How well do first-principles methods describe NH4W(N2H5)S4 (Pnma)?

Volume
- expt.: 12.89 Å³/atom (298 K, diffraction)
- calculated, r²SCAN+rVV10: 12.46 Å³/atom